Simulation summary

- CaLa2ZrO6 (space group R3, no. 146): r²SCAN atomic volume 15.0 Å³ per atom
- AuAgF6 (space group R-3): BEEF-vdW (remark: doubtful: it relaxed to a cell whose proportions differ from the given one's by over 8%; without LO-TO splitting) highest optical phonon frequency at Γ 528 1/cm
- Pb5Mg2S5Se2 (space group R3m, no. 160): MACE-MPA-0 (machine-learned potential) second-order elastic constant C44 36.34 GPa, polycrystalline Poisson's ratio ν (Hill average) 0.292, polycrystalline longitudinal elastic wave velocity v_l 3.625 km s⁻¹, transverse elastic wave velocity in the polycrystal 1.965 km s⁻¹, elastic Debye temperature θ_D 222.2 K
- CO (space group P213): r²SCAN+rVV10 (remark: without LO-TO splitting) highest optical phonon frequency at Γ 2184 1/cm [lab value: highest zone-centre phonon 2139 cm⁻¹ (Raman scattering)]
- Pt8NiPd (space group P4/m, no. 83), (001) in-plane biaxial strain of +0.8%: r²SCAN half-trace of the in-plane stress tensor (compression negative) 1.797 GPa
- CaSr3S4 (space group P4/mmm, no. 123): r²SCAN (remark: doubtful) electron effective mass 0.42 m_e
- Ca2Cu2PAs (space group P-6m2), +1.6% uniaxial strain along [1-100]: GGA-PBEsol (remark: without LO-TO splitting) highest optical phonon frequency at Γ 277 1/cm
- Fr3TeS (space group P-6, no. 174): r²SCAN hole effective mass (harmonic mean over directions) 1.324 m_e, maximum zone-centre phonon frequency ω_max of the modelled cell 466.0 1/cm
- Sc3RuGa3Ge2 (space group P-62m, no. 189): LDA formation enthalpy -0.77 eV atom⁻¹
- Ba2SrS3 (space group Immm, no. 71): r²SCAN formation enthalpy -2.43 eV atom⁻¹
- Al2Cu2S2TeSe (space group Cm, no. 8), keeping the Sc2Cu2S2TeSe lattice: DD-RSH-CAM calculated direct band gap 1.685 eV
- C15 TiCo2: EAM (force field) (remark: without LO-TO splitting) highest optical phonon frequency at Γ 414 1/cm
- Mo2PtCu (space group Pmm2): GGA-PBEsol electrical resistivity at 300 K 21.4 μΩ cm
- Mg2YBiO6 (space group R3, no. 146): GGA-PBEsol bulk modulus B_0 127 GPa
- KLi2P (space group R-3m): PET-OMAD-S+D3(BJ) (machine-learned potential) lowest Γ-point phonon frequency excluding acoustic modes (imaginary reported as negative) 94.93 1/cm
- Nb2TiMo3 (space group Cmm2, no. 35): GGA-PBEsol atomic volume 16.1 Å³ per atom